Crystal & Symmetry & Case & Theory & Computed smallest direct gap [eV] & experiment \\
\hline
HfZr2O6 & P-3m1 & - & PBE & 3.687 & - \\
MoSeTe & #187 & - & r2SCAN+rVV10 & 0.717 & - \\
SrPbF4 & P4/nmm & - & LDA & 4.069 & - \\
Si5P6O25 & R-3 & +1.2% biaxial strain in the (0001) plane & HSE06@PBE & 7.494 & - \\
matlockite (PbFCl) & - & (100)-plane biaxial strain: -2% & HSE06@PBE & 4.535 & unstrained PbFCl (P4/nmm): band gap 5.2 eV (single crystal, reflection spectroscopy) \\
BiAsN2F2 & #15 & [001], [010] shear strain component = +3% & PBE0@PBE & 3.913 & - \\
InGaN2 & #8 & - & PBE0@PBE & 1.893 & In0.5Ga0.5N (alloy, wurtzite, P63mc): band gap 1.75 eV (film, 295 K, optical absorption) \\
Sc4InN5 & I4/m & - & HSE06 & 2.527 & - \\
InGa3Al2P6 & #6 & uniaxial strain ∥ [010]: +1.5% & HSE06@PBE & 2.225 & - \\
TiSi2C3 & I-4m2 & - & LDA & 0.788 & - \\
Mg2CdZn2Te5 & #44 & (010)-plane biaxial strain: +1.5% & PBE0+D3(BJ)-ATM & 2.770 & - \\
GaAlAsSb & #160 & under uniaxial strain of +2% in the [0001] direction, other dimensions fixed & HSE06@PBE & 0.899 & - \\
GaAl4P4As & #160 & at p = 6 GPa & r2SCAN & 2.538 & - \\
TaVO5 & #6 & - & LDA & 1.285 & - \\
HfZr3Se8 & #215 & - & r2SCAN & 0.834 & - \\
Y2Al5GaN8 & #123 & in the Y2Sc5GaN8 lattice & HSE06+D3(BJ)-ATM & 1.846 & - \\
ZrO2 & Pca21 & - & PBEsol & 3.976 & ZrO2 (monoclinic, P21/c): smallest direct gap 5.3 eV (electron energy loss spectroscopy) \\
CaH4HgO4 & - & free-standing 2D crystal & HSE03 & 3.084 & - \\
WMo3Te8 & P-6m2 & +3% uniaxial strain along [0001], other dimensions held & HSE06@PBE & 1.496 & - \\
Ba2SrTi3O9 & #6 & (001)-plane biaxial strain: -2.4% & LDA & 2.350 & - \\
thorium dioxide & #136 & - & PBE0 & 6.394 & ThO2 (Fm-3m): optical gap 6.0 eV (approximate value) \\
CdMgS2 & #160 & (0001)-plane biaxial strain: +1.5% & HSE06@PBE & 2.725 & - \\
MgZnSe2 & #160 & at p = 4.5 GPa & HSE06@PBE & 2.943 & - \\
Li3PS2Se2 & #42 & under uniaxial strain of -4.5% in the [001] direction, other dimensions fixed & HSE06@PBE & 2.594 & - \\